Computed values

Li4AgCl5 (lithium silver chloride) (R3m, No. 160) by vdW-DF-C09 -> theoretical minimum direct band gap 2.827 eV
LuAuOS (Cmme, No. 67) by DFT-HSE06 -> theoretical minimum direct band gap 0.948 eV
AgHg2BSe4 (I-4, No. 82), under biaxial strain of -1.6% in the (001) plane by DFT-HSE06 -> theoretical minimum direct band gap 0.711 eV, elastic strain energy 2.657 meV per atom, ⟨σ∥⟩ (tension positive) -1.125 GPa
Zr3SSe5 (P3m1, No. 156) by optPBE-vdW -> theoretical minimum direct band gap 0.915 eV
ordered Mg0.5Zn0.5O (P4/mmm, No. 123) by DFT-HSE06 -> theoretical minimum direct band gap 4.540 eV; vs lab value: Mg0.5Zn0.5O (alloy, P63mc): band gap 4.5 eV (film)
MgTl2O2 (magnesium thallium oxide) (R-3m, No. 166) by HSE06+D3(BJ) -> theoretical minimum direct band gap 1.556 eV
BaLa2SnO6 (barium lanthanum tin oxide) (R3, No. 146), under uniaxial strain of -1.5% in the [0001] direction by r2SCAN+SOC -> theoretical minimum direct band gap 4.119 eV
YSc3O8 (yttrium scandium oxide) (Cm, No. 8), under biaxial strain of +0.8% in the (010) plane by DFT-HSE06 -> theoretical minimum direct band gap 5.500 eV
Sr3PtO4 (strontium platinum oxide) (I4/mmm, No. 139), lattice fixed to that of Ba3PtO4 by DFT-HSE06 -> theoretical minimum direct band gap 3.460 eV
GaAlAsSb (Pmc21), -0.5% biaxial strain in the (100) plane by DFT-PBEsol -> theoretical minimum direct band gap 0.175 eV
Pb3SnSe4 (R-3m) by BEEF-vdW -> theoretical minimum direct band gap 0.392 eV
ordered Ba2Si0.5Ge0.5S2Se2 (Pm, No. 6), under uniaxial strain of -1.5% in the [010] direction by DFT-HSE06 -> theoretical minimum direct band gap 3.146 eV
magnesium orthotitanate (Imma, No. 74) by DFT-HSE06 -> theoretical minimum direct band gap 5.241 eV
ordered Ga0.5Al0.5P0.5As0.5 (R3m, No. 160), lattice fixed to that of InAlPAs by DFT-HSE06 -> theoretical minimum direct band gap 1.398 eV
magnesium indium selenide (I-42m, No. 121) by HISS -> theoretical minimum direct band gap 2.443 eV
scheelite-type calcium molybdate, under biaxial strain of +1% in the (110) plane by DD-RSH-CAM -> theoretical minimum direct band gap 6.471 eV; vs lab value: unstrained CaMoO4 (I41/a): band gap 4.76 eV (single crystal, optical absorption edge)
KRb3Pt2H4 (P-4m2), -0.8% uniaxial strain along [100] by WC -> theoretical minimum direct band gap 1.814 eV
ordered AgZnAl0.5Ga0.5Se3 (P1, No. 1) by DFT-r2SCAN -> theoretical minimum direct band gap 0.849 eV
Ga4Al3P3Sb4 (R3m, No. 160), under +6.75% shear between [0001] and [1-100] by DFT-r2SCAN (remark: doubtful: the gap is so narrow that the bands may be crossed or inverted) -> theoretical minimum direct band gap 0.061 eV
Sr2SnSe3 (strontium tin selenide) (P-3m1, No. 164) by DFT-PBEsol -> theoretical minimum direct band gap 1.240 eV
KLaSn2O6 (Imm2) by DFT-PBEsol -> theoretical minimum direct band gap 1.904 eV
NaLi2As (sodium lithium arsenide) (Fm-3m, No. 225), lattice fixed to that of NaLi2Sb by DFT-PBEsol -> theoretical minimum direct band gap 0.723 eV
lutetium arsenate (I41/a, No. 88), lattice fixed to that of LuVO4 by HSE12s -> theoretical minimum direct band gap 6.263 eV
Li4CdN2 (lithium cadmium nitride) (R-3m, No. 166) by DFT-HSE06 -> theoretical minimum direct band gap 2.461 eV, hole effective mass (harmonic mean over directions) 1.089 mₑ